Simulation summary

Within PET-MAD-S 1.6 (machine-learned potential), orthorhombic Ti₂TaHfSi₄ in Pmmm ((001) biaxial strain, ε = +2%) is found to have a volume of 15.9 Å³/atom.
B2AsSb in R3m was studied in PET-OMat-S (machine-learned potential), where its volume equals 16.2 Å³/atom.
alpha-V₂O₅ in Pmmn ((100) biaxial strain, ε = +1.5%) was studied in LDA (remark: doubtful: it relaxed to a cell whose proportions differ from the given one's by over 8%), where its volume equals 11.8 Å³/atom. In experiments on unstrained V2O5 (Pmmn), the volume is 12.65 Å³/atom (diffraction).
Within RPBE, R8 Si in R-3 is found to have a volume of 18.6 Å³/atom. As measured, Si (Fd-3m) has a volume of 20.02 Å³/atom (300 K, diffraction).